monoclinic LuNiC$_2$ [Cm]; r2SCAN; formation energy per atom -0.41 eV atom⁻¹
zircon-type ScVO4 [I41/amd]; r2SCAN; G-modulus 47 GPa; E 129 GPa
Li2Al4NbVN8 [P21], (10-3) surface; r2SCAN (remark: perhaps lowered by a distortion); surface energy 1.87 J/m2
HgCdTe2 [Cmmm], (110) surface; r2SCAN+rVV10; valence band maximum below the vacuum level 5.45 eV
tetragonal Fe$_3$Be$_2$Si$_3$ [P4/mmm]; PBEsol; formation energy per atom -0.50 eV atom⁻¹
monoclinic Sn$_3$TeSe$_2$ [P2$_1$/c], temperature: 600, bands: hse06, carriers: electrons, doping: 19; perturbation theory (r2SCAN); high-frequency dielectric constant ε$_∞$ used in the AMSET calculation 16.7
tetragonal LiLaInNbN$_4$ [I-4]; r2SCAN with independent particles and HSE06's gap; Abbe's number 14.5; polarization anisotropy of the absorption onset 0.12 eV; high-frequency dielectric constant ε$_∞$ in the independent-particle approximation 6.57; photovoltaic efficiency limit for an absorber thickness of 500 nm 0.8 %; linear absorption coefficient at a wavelength of 589 nm 0.00 per μm
LuGaO3 [P63cm], temperature: 300; Boltzmann equation in PET-MAD, on a structure that the potential relaxed and DFT didn't; MLIP-BTE fraction of phonon thermal conductivity arising from intermode tunneling at room temperature 4.31 %; four-phonon scattering fraction for heat-carrying phonons at room temperature (BTE, MLIP) 4.0 %; mean free path above which phonons carry half of the heat at room temperature (Boltzmann transport, machine-learned potential) 102.7 nm; a-axis lattice thermal conductivity at room temperature (BTE, machine-learned potential) 12.64 W m-1 K-1; bb component of the lattice thermal conductivity tensor at room temperature (BTE with MLIP force constants) 12.64 W m-1 K-1; c-axis κ$_{lat}$ at room temperature from Boltzmann transport with a machine-learned force field 15.69 W m-1 K-1
rhombohedral ordered ScTe$_{0.5}$S$_{0.5}$ [R3m]; r2SCAN; net magnetic moment μ 0.00 μB/atom
tetragonal NbNF [P4/mmm]; r2SCAN; calculated E$_{gap}$ 0.00 eV
hexagonal Sc$_2$NS [P6$_3$/mmc]; r2SCAN; ρ(300 K) for 8 nm × 8 nm wire from r2SCAN 27.5 μΩ·cm
triclinic KAg$_3$Sn$_4$Ge$_3$Si$_3$As$_{12}$ [P1]; AMSET without the carriers' screening of phonons (r2SCAN's bands fitted to HSE06's, with spin-orbit coupling); AMSET-calculated hole mobility μ$_h$ at room temperature 90 cm²/Vs; p-type PF_max (AMSET, 300 K) 18.7 μW/(cm K²); AMSET-predicted Seebeck coefficient α at n$_h$ = 10¹⁹ cm⁻³ and T = 300 K 333 uV/K; dimensionless figure of merit at room temperature, optimized over hole concentration, for an assumed phonon thermal conductivity 0.43; AMSET-calculated p-type mobility at room temperature along the axis with the second-highest mobility 68 cm²/Vs; intrinsic hole–polar-phonon scattering rate at room temperature 27.5 per ps
hexagonal LaCoTeO$_6$ [P6$_3$22]; HSE06; calculated E$_{gap}$ 4.62 eV
PdZnAs [F-43m]; linear response in PBEsol; electron-phonon coupling strength 1.12
CsZnF3 [P63/mmc]; r2SCAN; V/N 15.6 A^3/atom
spodumene (LiAlSi$_2$O$_6$); r2SCAN with the gap of HSE06, with independent particles; highest principal refractive index n$_{max}$ (λ → ∞) 1.64; effective single-oscillator energy 14.6 eV
MgWO4 [C2/m]; r2SCANh; calculated E$_{gap}$ 5.72 eV; vs experimental value: MgWO4 (P2/c): optical gap 4.17 eV (at an unstated temperature, by ultraviolet–visible spectroscopy, on a sample made by solid-state reaction)
monoclinic aluminum antimonate [P2$_1$/c]; r2SCAN; G-modulus 129 GPa; E 322 GPa
YB2C2 [I4/mcm]; PBEsol; room-temperature resistivity 13.3 μΩ·cm
orthorhombic Y$_5$Bi$_2$O$_6$F$_9$ [Cmc2$_1$]; r2SCAN; net magnetic moment μ 0.00 μB/atom
cubic Sc$_2$ReAl(111) surface [Fm-3m]; r2SCAN; electron work function 3.50 eV
orthorhombic YMg$_5$Zr$_4$ [Cmmm]; r2SCAN; density 3.98 g/cm³; energy relative to competing phases 50 meV/atom; E$_{coh}$ per atom 3.54 eV atom⁻¹; DOS(E$_F$) 0.81 per eV per atom
Ba3NTe [Pm-3m]; r2SCAN+rVV10; V/N 32.3 A^3/atom
trigonal Zn$_2$GaO$_2$N(01-13) surface [P3m1]; r2SCAN (remark: may be polar); surface energy 1.61 J/m2
monoclinic Hg$_3$AlSn$_2$F$_9$(11-1) surface [C2/m]; r2SCAN (remark: perhaps lowered by a distortion); surface energy 0.13 J/m2
MgIn [Fd-3m]; r2SCAN; intermediate principal plasma energy normalized to the largest 1; fraction of incident solar radiation absorbed by a flat surface 12 %; luminous transmittance in daylight (10 nm film) 18 %; −ε′/ε″ (633 nm) 1.98; reflectance at 633 nm 86 %; ΔR between polarizations at 633 nm 0 points
monoclinic TiCuAu$_3$ [Cm], start: r²SCAN; G0W0 from r2SCAN; hot-electron lifetime at 2 eV (G0W0) 1.8 fs; G0W0 electron inelastic mean free path at 2 eV 1.0 nm; G0W0 hole lifetime at 2 eV 13.0 fs; G0W0 hole inelastic mean free path at 2 eV 4.1 nm; G0W0 electron inelastic mean free path at 5 eV 1.0 nm
Hf2TaCo20B6 [Fm-3m], double counting: fixed, bands: r2scan, kelvin: 600; r2SCAN+DMFT at 600 K with a fixed double counting, paramagnetic, with an assumed rate for phonons; electrical resistivity at 600 K from dynamical mean-field theory 101 μΩ·cm
orthorhombic V$_3$BC$_2$ [Cmcm], spin-orbit: if heavy; r2SCAN with the coupling to phonons; Sommerfeld constant from r2SCAN with any spin-orbit coupling correction included 10.21 mJ/(mol K²)
trigonal CaZr$_2$N$_3$ [P-3m1]; PBEsol; V/N 12.5 A^3/atom
orthorhombic lead sesquioxide [Pnma], temperature: 300; r2SCAN; r2SCAN Boltzmann-transport lattice thermal conductivity κ$_l$ along the best-conducting direction at room temperature 3.11 W m-1 K-1; average lattice thermal conductivity κ$_L$ at room temperature without isotope scattering (Boltzmann transport equation, r2SCAN) 1.91 W m-1 K-1; r2SCAN BTE 4ph share of heat-carrying phonon scattering at room temperature 14.5 %; r2SCAN BTE mean free path Λ$_{50}$ at 50% thermal conductivity accumulation at room temperature 18.2 nm; r2SCAN phonon thermal conductivity in the a direction at room temperature from Boltzmann transport theory 1.31 W m-1 K-1; κ$_L$ along b at room temperature (r2SCAN, phonon BTE) 3.11 W m-1 K-1
cubic iron mononitride [F-43m], j: 1.2, double counting: fixed, bands: r2scan, kelvin: 600, wavelength: 5000; r2SCAN+DMFT at 600 K with J = 1.2 eV, no U on the anions and a fixed double counting, paramagnetic, from the conductivity under 0.5 eV (remark: as a metal, which may be false); effective plasma frequency ω$_p$ from the DMFT optical spectral weight below 0.5 eV 4.61 eV